Simulation summary

According to OFR2, TiBe12 (space group I4/mmm) has an elastic constant C33 of 296 GPa, an elastic constant C44 of 131 GPa and an elastic constant C66 of 117 GPa.
At the MS2 level, NZP-type RbTi₂P₃O₁₂ shows an elastic constant C33 of 236 GPa, an elastic constant C44 of 85.1 GPa and an elastic constant C66 of 54.2 GPa.
According to DFT-LDA, zircon-type VGdO₄ has an elastic constant C33 of 332 GPa, an elastic constant C44 of 43.9 GPa and an elastic constant C66 of 13.8 GPa.
At the vdW-DF-cx level, 211 MAX phase AlV₂C shows an elastic constant C33 of 336 GPa, an elastic constant C44 of 156 GPa and an elastic constant C66 of 137 GPa.
According to DFT-LDA, eulytine-type Bi₄Ge₃O₁₂ has an elastic constant C33 of 133 GPa, an elastic constant C44 of 43.9 GPa and an elastic constant C66 of 43.9 GPa. Experiment gives Bi4Ge3O12 (I-43d) a C44 of 43.6 GPa (single crystal, 298 K).
According to r2SCAN meta-GGA, LaFe4Sb12 (space group Im-3) has an elastic constant C33 of 182 GPa, an elastic constant C44 of 52.3 GPa and an elastic constant C66 of 52.3 GPa.
According to r2SCAN+rVV10, wurtzite ZnO (space group P63mc) has an elastic constant C33 of 222 GPa, an elastic constant C44 of 36.4 GPa and an elastic constant C66 of 38.6 GPa. When it is measured, the C33 is 209.5 GPa (wurtzite, 298 K), the C44 is 42 GPa (wurtzite) and the C66 is 44.29 GPa (wurtzite).
According to PBE+D3, V₆O₁₃ (space group C2/m) has an elastic constant C33 of 244 GPa, an elastic constant C44 of 59.9 GPa and an elastic constant C66 of 51.2 GPa.
According to r2SCAN+D4, scheelite-type BaWO4 (space group I41/a) has an elastic constant C33 of 87.3 GPa, an elastic constant C44 of 29.3 GPa and an elastic constant C66 of 37.9 GPa.
According to B3LYP, β-Ga2O3 (space group C2/m) has an elastic constant C33 of 346 GPa, an elastic constant C44 of 41.4 GPa and an elastic constant C66 of 98.9 GPa.
According to optB88-vdW, BiAgCs₂Cl₆ double perovskite has an elastic constant C33 of 49.1 GPa, an elastic constant C44 of 8.3 GPa and an elastic constant C66 of 8.3 GPa. Experimentally, it has a C44 of 8.6 GPa (give or take 1, at 293 K, by Brillouin light scattering, on a single crystal).
According to r2SCAN+D4, NaLiHSiB3O8 (space group P21/c) has an elastic constant C33 of 132 GPa, an elastic constant C44 of 35.1 GPa and an elastic constant C66 of 31.0 GPa.